Computed values

HSE06 hybrid DFT predicts that Ga4NAs2Sb (I-42m, No. 121) (pressure: 1 GPa) (remark: without LO-TO splitting) has a maximum zone-center phonon frequency (no LO-TO splitting) of 546 1/cm.

r2SCAN+rVV10 gives ZrMoSe3Te (P3m1, No. 156) ((0001) biaxial strain, ε∥ = +1%, ε⊥ = 0) (remark: without LO-TO splitting) a maximum zone-center phonon frequency (no LO-TO splitting) of 322 1/cm.

DFT-LDA gives CaAg3Au2 (Imm2, No. 44) (remark: doubtful: it includes the strain energy of another functional's geometry) an energy of mixing ΔE_mix (reference states: CaAu5 and CaAg5, both in space group F-43m) of -45.52 meV per atom.

mTASK predicts that half-Heusler HfRhBi (at the lattice parameters of HfRhSb) has a computed bandgap energy of 1.03 eV.

DFT (PBEsol) predicts that Hf4CuGeN2 (P-6m2, No. 187) has a volume per atom of 14.7 Å³/atom.

DFT (PBEsol) gives W2Co (Fmmm) a computed bandgap energy of 0.00 eV.

Measurements on MoGe2 (Pnma) find a volume of 15.65 Å³/atom (diffraction). BEEF-vdW predicts that C11b MoGe2 has a volume per atom of 15.5 Å³/atom.

N12-SX gives Be4S3O (P-43m) a computed bandgap energy of 3.67 eV.

DFT (PBEsol) gives ordered Cd0.2Hg0.2Zn0.6Te (Imm2, No. 44) a CBM effective mass of 0.05 m0.

r2SCAN+SOC predicts that trigonal BaSi2 (P-3m1) (-2.25% biaxial strain in the (11-20) plane) has a density of states within about 0.2 eV of the Fermi energy of 0.318 states/eV per atom, an average electron speed at the Fermi level of 5.712 10⁵ m/s, a strain energy of 9.380 meV per atom and a mean in-plane stress σ∥ (positive = tensile) of -2.690 GPa.

r2SCAN+rVV10 gives NiCoGa2 (P4/mmm, No. 123) a volume per atom of 11.6 Å³/atom.

DFT-LDA predicts that CoAl5 (P4/mmm, No. 123) has a volume per atom of 14.3 Å³/atom.

MACE-MPA-0 (machine-learned potential) gives K2CuIrH6 (P-3m1) a lowest optical phonon frequency at Γ (imaginary shown as negative) of -66.69 1/cm.

PBEsol+DMFT gives V2Mn (I4/mmm, No. 139) a computed bandgap energy of 0.00 eV.

HSE12 gives Mn2AuC (C2/m, No. 12) a density of states within about 0.4 eV of the Fermi energy of 0.214 states/eV per atom, a spin polarization near the Fermi level of 26.72 % and a max. atomic spin moment ms of 3.687 Bohr magnetons.

When unstrained HgTe (F-43m) is measured, a = 6.43 Å (300 K). When unstrained HgTe (cubic, F-43m) is measured, the density is 8.09 g/cm³. r2SCAN meta-GGA gives HgTe (F-43m) (+1% uniaxial strain along [111]) a length of lattice vector a of 6.588 Å, a crystal density of 7.623 g/cc, a mean nearest-neighbour distance of 2.852 Å, a smallest first-neighbour distance of mercury of 2.852 Å, a longest Hg bond length in the first coordination shell of 2.856 Å and a mean strain normal to the load axis of -0.290 %.